Simulation summary

HSE06 hybrid DFT run on Mg2NF (space group I41/amd) finished: computed electronic band gap = 3.64 eV
vdW-DF2 run on Ti4S3SeTe4 (space group P3m1, no. 156) finished: computed electronic band gap = 0.00 eV
LDA (VWN) run on BiPtMgLi (space group F-43m, no. 216) finished: computed electronic band gap = 0.00 eV
MS-PBEl run on VSe2 (vanadium diselenide) (space group P-3m1, no. 164), spins ferromagnetic finished: computed electronic band gap = 0.00 eV
r2SCAN meta-GGA run on AgLi5O4 (space group C2/m, no. 12) finished: computed electronic band gap = 1.73 eV
r2SCAN meta-GGA run on Mn2YB2 (space group I4/mmm, no. 139) finished: computed electronic band gap = 0.00 eV
MS0 run on CuAuSr2P2 (space group P-6m2, no. 187) finished: computed electronic band gap = 0.00 eV
GW (G₀W₀@HSE06) run on Ga2Si2Se7 (space group C2/m, no. 12) finished: computed electronic band gap = 0.97 eV
HSE06 hybrid DFT run on Zn2BeMgTe4 (space group P3m1, no. 156) finished: computed electronic band gap = 2.59 eV
HSE06 hybrid DFT run on TiSeO5 (space group C2/c, no. 15) finished: computed electronic band gap = 3.77 eV
RS-DDH run on H2InCl5 (space group P1, no. 1), on the lattice of H2GaCl5 finished: computed electronic band gap = 6.85 eV
HSE06@PBE run on PbO (lead(II) oxide) (space group P4/nmm, no. 129) finished: computed electronic band gap = 2.51 eV [expt.: band gap 1.96 eV (α, direct)]
HSE06 hybrid DFT run on Cu2La3O7 (space group I4/mmm, no. 139), on the lattice of La3Pd2O7 finished: computed electronic band gap = 0.00 eV
GGA-PBEsol run on α-SnS (space group Pnma), +1.6% biaxial strain in the (001) plane, other dimensions held (remark: doubtful: it relaxed to a cell whose proportions differ from the given one's by over 8%) finished: computed electronic band gap = 0.74 eV [expt.: unstrained SnS (herzenbergite, Pnma): band gap 1.1 eV (indirect)]
rMS-RPBEl run on TlMnNb6 (space group Pm-3, no. 200) finished: computed electronic band gap = 0.00 eV
r2SCAN+D3(BJ) run on C4H6N6O3 (space group C2/c), at 2 GPa finished: computed electronic band gap = 2.44 eV
r2SCAN meta-GGA run on CaAg2SiS4 (space group Pmn21, no. 31), +3% biaxial strain in the (001) plane finished: computed electronic band gap = 2.19 eV
HSE06 hybrid DFT run on Ca3Ti2O7 (space group Cmc21), +0.75% biaxial strain in the (001) plane finished: computed electronic band gap = 3.98 eV [expt.: unstrained Ca3Ti2O7 (Cmc21): band gap 3.94 eV (single crystal, 300 K, optical absorption)]
r2SCAN meta-GGA run on AlAuSe2 (space group I-42d, no. 122) finished: computed electronic band gap = 0.62 eV
rMGGAC run on Tl2PdF3Br (space group Amm2) finished: computed electronic band gap = 1.53 eV
PBEsol+DMFT run on FeMnTi2 (space group Fm-3m, no. 225) finished: computed electronic band gap = 0.00 eV
HISS run on Pt3Co (space group Cmmm, no. 65) finished: computed electronic band gap = 0.00 eV
DFT-LDA run on TiMgN2 (space group I-42d, no. 122) finished: computed electronic band gap = 2.20 eV
r2SCAN meta-GGA run on Ga5AlN2Sb4 (space group P3m1) finished: computed electronic band gap = 0.00 eV